DFT results

Pb$_4$Sb$_2$O (I4/mmm, No. 139); MACE-MPA-0 (machine-learned potential) (remark: without LO-TO splitting); highest optical phonon frequency at Γ: 132 cm⁻¹
LaScGa2 (P4/mmm); PBEsol (remark: without LO-TO splitting); highest optical phonon frequency at Γ: 201 cm⁻¹
MgInBr$_2$Cl (P4/mmm, No. 123), +2% uniaxial strain along [110]; HSE06 (remark: without LO-TO splitting); highest optical phonon frequency at Γ: 314 cm⁻¹
NbAu$_2$ (P6/mmm, No. 191), at 12 GPa; HSE06 (remark: without LO-TO splitting); highest optical phonon frequency at Γ: 192 cm⁻¹
Ag2GaBO4 (I-4); r²SCAN (remark: without LO-TO splitting); highest optical phonon frequency at Γ: 882 cm⁻¹
NiAs-type ScTe; HSE06 (remark: without LO-TO splitting); highest optical phonon frequency at Γ: 214 cm⁻¹
RbTl$_2$NbSe$_4$ (I-42m, No. 121), at 1 GPa; HSE06 (remark: without LO-TO splitting); highest optical phonon frequency at Γ: 320 cm⁻¹
Bi2Se3 (P21/m), -3% biaxial strain in the (100) plane; r²SCAN (remark: without LO-TO splitting); highest optical phonon frequency at Γ: 183 cm⁻¹; vs expt.: unstrained Bi2Se3 (R-3m): highest zone-centre phonon 173 cm⁻¹ (Raman)
SrPbHf$_2$O$_6$ (Imm2, No. 44), +2% uniaxial strain along [001]; PBEsol (remark: without LO-TO splitting); highest optical phonon frequency at Γ: 788 cm⁻¹
K2WO4 (I-42m); PBEsol (remark: without LO-TO splitting); highest optical phonon frequency at Γ: 921 cm⁻¹; vs expt.: K2WO4 (C2/m): highest zone-centre phonon 927 cm⁻¹ (powder, Raman spectroscopy)
Cd$_3$PClI$_2$ (Pm, No. 6); r²SCAN (remark: without LO-TO splitting); highest optical phonon frequency at Γ: 344 cm⁻¹
HfNi (P4/nmm, No. 129); MACE-MPA-0 (machine-learned potential) (remark: without LO-TO splitting); highest optical phonon frequency at Γ: 152 cm⁻¹
ordered Cs$_{0.25}$Rb$_{0.5}$Li$_{0.25}$F (Imm2, No. 44); r2SCAN+D3(BJ) (remark: without LO-TO splitting); highest optical phonon frequency at Γ: 394 cm⁻¹
AgMgBO3 (P-1); PBEsol (remark: without LO-TO splitting); highest optical phonon frequency at Γ: 1246 cm⁻¹
Ni$_2$HfGe$_2$ (I4/mmm, No. 139); MACE-MPA-0 (machine-learned potential) (remark: without LO-TO splitting); highest optical phonon frequency at Γ: 282 cm⁻¹
RbTlO$_2$ (R-3m, No. 166); PBEsol (remark: without LO-TO splitting); highest optical phonon frequency at Γ: 411 cm⁻¹
VSeTe (C2/m, No. 12); PET-OMat-S (machine-learned potential) (remark: doubtful: it relaxed to a cell whose proportions differ from the given one's by over 8%; without LO-TO splitting); highest optical phonon frequency at Γ: 308 cm⁻¹
LaCoIrGe2 (I-4m2); PBEsol (remark: without LO-TO splitting); highest optical phonon frequency at Γ: 269 cm⁻¹
CaIn$_4$Bi$_2$ (C2/m, No. 12); PBEsol (remark: without LO-TO splitting); highest optical phonon frequency at Γ: 157 cm⁻¹
HfRuCoAl (F-43m); HSEsol (remark: without LO-TO splitting); highest optical phonon frequency at Γ: 306 cm⁻¹
CsHO (Cmc2$_1$, No. 36), -3% biaxial strain in the (001) plane; MACE-MPA-0 (machine-learned potential) (remark: without LO-TO splitting); highest optical phonon frequency at Γ: 3530 cm⁻¹
Ga$_4$Al$_2$PSb$_5$ (P3m1, No. 156); r²SCAN (remark: without LO-TO splitting); highest optical phonon frequency at Γ: 347 cm⁻¹
MgHfSb (P4/nmm, No. 129); PBEsol (remark: without LO-TO splitting); highest optical phonon frequency at Γ: 253 cm⁻¹
La2Ru2GeSi (P4mm); r²SCAN (remark: without LO-TO splitting); highest optical phonon frequency at Γ: 338 cm⁻¹
ordered In$_{0.25}$Ga$_{0.75}$P$_{0.25}$Sb$_{0.75}$ (P3m1, No. 156), +2% uniaxial strain along [0001], other dimensions held; r²SCAN (remark: without LO-TO splitting); highest optical phonon frequency at Γ: 327 cm⁻¹
CuAg (P-6m2, No. 187); LDA (remark: without LO-TO splitting); highest optical phonon frequency at Γ: 228 cm⁻¹
ordered K$_{0.5}$Li$_{0.5}$CuBr$_2$ (I222, No. 23), +1% uniaxial strain along [010], other dimensions held; HISS (remark: without LO-TO splitting); highest optical phonon frequency at Γ: 308 cm⁻¹
La$_2$Ag$_2$O$_5$ (C2/m, No. 12), -1.5% biaxial strain in the (100) plane; PBEsol (remark: without LO-TO splitting); highest optical phonon frequency at Γ: 565 cm⁻¹
ZnHfN$_2$ (I-42d, No. 122); PBEsol (remark: without LO-TO splitting); highest optical phonon frequency at Γ: 743 cm⁻¹
ordered YCo$_2$Al$_{0.5}$Ga$_{1.5}$ (Amm2, No. 38); MACE-MPA-0 (machine-learned potential) (remark: without LO-TO splitting); highest optical phonon frequency at Γ: 349 cm⁻¹
WMoS3Se (P3m1), +1.2% uniaxial strain along [0001]; r2SCAN+D3(BJ) (remark: without LO-TO splitting); highest optical phonon frequency at Γ: 468 cm⁻¹
MgCu2SiSeTe3 (Cm); HSE06 (remark: without LO-TO splitting); highest optical phonon frequency at Γ: 386 cm⁻¹